Simulation summary

[GGA-PBEsol] V10Mn (C2/m, #12): volume = 12.6 Å³ per atom
[PET-OMAD-S (machine-learned potential)] PdCu3Ga3 (P63/m, #176): volume = 13.3 Å³ per atom
[EAM (force field)] Ta3TiCo12 (Immm, #71): volume = 12.4 Å³ per atom
[r²SCAN+rVV10] RuPtNi2Al4 (P4mm, #99): volume = 12.7 Å³ per atom
[r²SCAN] Ga2BP3 (P3m1, #156): volume = 17.4 Å³ per atom
[BEEF-vdW] Na2LiBa3SbBi2 (Amm2, #38): volume = 36.4 Å³ per atom
[HSE12] Ti8Ge4AlSnPb2 (C2/m, #12) (remark: doubtful: it relaxed to a cell whose proportions differ from the given one's by over 8%): volume = 19.0 Å³ per atom
[HSE] La2CrO6 (C2/c, #15): volume = 14.2 Å³ per atom [experimental value: volume = 14.26 Å³/atom (diffraction)]